Calculated properties

r²SCAN predicts that a (100) slab of half-Heusler ZrIrAs has an E$_{surf}$ of 1.96 J/m^2.

r²SCAN gives tetragonal Mn$_3$Ga (I4/mmm) an atomic volume of 14.4 A^3/atom.

r²SCAN predicts that Ni9CdInSnN3 (R3m) has a D$_{calc}$ of 8.73 g/cm³, an energy relative to competing phases of 161 meV per atom, a cohesive energy E$_c$ of 4.15 eV per atom and a D(E$_F$) of 0.38 per eV per atom.

r²SCAN gives tetragonal Sr$_4$Bi$_2$O (I4/mmm) a D$_{calc}$ of 5.88 g/cm³, an energy relative to competing phases of -65 meV per atom and a cohesive energy E$_c$ of 3.79 eV per atom.

r2SCAN+rVV10 predicts that tetragonal HgIn$_2$TiS$_6$ (I4$_1$/amd) has a K$_0$ of 59 GPa.

r²SCAN gives a (11$\bar{2}$0) slab of rhombohedral K$_{12}$SiTe$_3$F$_{10}$ (R$\bar{3}$m) (remark: the crystal distorts in a learned potential) an ionisation potential from a semi-local functional of 2.51 eV and a CBM depth below vacuum (semi-local functional) of -0.56 eV.

r²SCAN gives a (10$\bar{1}$3) slab of hexagonal Ni$_2$Ga$_2$Ge (P6$_3$/mmc) (spin-unpolarized) (remark: perhaps lowered by a distortion) an E$_{surf}$ of 1.09 J/m^2.

HSE06+D3 gives orthorhombic Zn$_2$GaS$_3$I (Pnma) a heat of formation of -0.77 eV per atom.

HSE gives triclinic TlBi$_7$In$_3$IrTa$_4$O$_{28}$ (P1) a heat of formation of -1.75 eV per atom.

BEEF-vdW predicts that tetragonal TiPd$_3$ (I4/mmm) (compare: structure) has an energy of formation ΔE$_f$ at the BEEF-vdW level of -0.564 eV per atom, a BEEF-vdW ensemble standard deviation of the formation energy of 0.096 eV per atom, an ensemble standard deviation of the energy relative to the lower-energy structure reported in its trial of 9 meV per atom and an ensemble probability of a negative energy relative to the trial's reported lower-energy structure of 0.00 %. In the lab, TiPd3 (P63/mmc) shows a formation enthalpy of -260 kJ/mol (powder, direct synthesis calorimetry).

r²SCAN gives cubic Ta$_3$Al$_2$C (P4$_1$32) a K$_0$ of 219 GPa.

r²SCAN gives monoclinic Ca$_{13}$Al$_{14}$ (C2/m) an atomic volume of 25.8 A^3/atom.

HSE predicts that tetragonal Si$_{35}$C$_{37}$ (P$\bar{4}$m2) has a magnetic moment per atom of 0.00 μB/atom.

HSE predicts that SiC (R-3m) has a theoretical direct gap E$_g$^dir of 4.10 eV. In the lab, SiC (3C, F-43m) shows a smallest direct gap of 6.0 eV (298 K).

r²SCAN predicts that rhombohedral NiSc$_6$S$_6$ (R$\bar{3}$) has a K$_0$ of 75 GPa.

r²SCAN gives rhombohedral Cs$_2$NaYBr$_6$ (R$\bar{3}$m) a D$_{calc}$ of 3.85 g/cm³, an energy relative to competing phases of 10 meV per atom and a cohesive energy E$_c$ of 3.55 eV per atom. As measured, Cs2NaYBr6 (Fm-3m) has a density of 3.9 g/cm³ (Ce-doped).

r²SCAN predicts that tetragonal Y$_4$Se$_5$ (I4/m) has a K$_0$ of 65 GPa.

r²SCAN predicts that a (010) slab of orthorhombic FePtB (Cmcm) has an O adsorption energy (r2SCAN) of 1.20 eV.

r²SCAN predicts that Ta3Co2Au2 (I4/mmm) has a K$_0$ of 195 GPa.

r²SCAN predicts that RuOF2 (Cc) has a heat of formation of -1.66 eV per atom.

r²SCAN gives orthorhombic ZrAsP (Pmma) a shear modulus of elasticity of 47 GPa and an elastic modulus of 125 GPa.

r²SCAN predicts that Ca2LaMoO5N (P21) has a heat of formation of -2.74 eV per atom.

HSE06+D3 predicts that WBS3 (R3m) has a theoretical direct gap E$_g$^dir of 2.66 eV, a theoretical band gap including spin-orbit coupling of 1.48 eV, a D$_{calc}$ of 6.32 g/cm³ and an energy relative to competing phases of 14 meV per atom.

HSEsol predicts that triclinic CaScAl$_3$O$_7$ (P$\bar{1}$) has a magnetic moment per atom of 0.00 μB/atom.

r2SCAN+rVV10, with faces that a learned potential relaxed and DFT didn't predicts that trigonal NaLi$_5$Au$_3$Sn$_3$ (P3m1) has an E$_{form}$ of a 5 nm particle from MLFF-relaxed slabs not re-relaxed in DFT of -0.402 eV per atom.

r2SCAN+rVV10 predicts that a (0001) slab of trigonal stannic sulfide (P$\bar{3}$) has an E$_{surf}$ of 0.11 J/m^2.

r²SCAN gives hydrogen in an interstitial position (H$_{i}$) in C14 TbMg$_2$ (remark: 4f moments left out) a binding energy for single-H insertion of 0.59 eV, an effective volume of one added hydrogen atom of 1.8 Å^3 and a change in total magnetic moment of the cell on adding one H atom of 0.00 μ_B.

BEEF-vdW, on RPBE's structures predicts that the (001) surface of NbSiAs (P4/nmm) (slab: large) has a H adsorption energy (BEEF-vdW) of 0.13 eV, an E$_{ads}$ of OH (BEEF-vdW) of 0.37 eV and a BEEF-vdW adsorption energy of H relative to that of OH of -0.24 eV.

r²SCAN predicts that PbZrO3 (R-3) has a heat of formation of -2.67 eV per atom.

r²SCAN gives Tl4TiO4 (I-4) a shallow-donor binding energy in the hydrogenic effective-mass approximation of 30.1 meV, an a$_B$* of a hydrogen-like donor of 13.2 angstrom, a hydrogenic acceptor binding energy of 78.1 meV, an a$_B$* of a hydrogen-like acceptor of 5.3 angstrom and a static relative permittivity ε$_r$ screening a point charge of 18.2.

GGA-PBEsol predicts that trigonal Y$_8$Ir (P$\bar{3}$m1) has a heat of formation of -0.10 eV per atom.

r²SCAN gives KAcSiO4 (Pnma) a magnetic moment per atom of 0.00 μB/atom.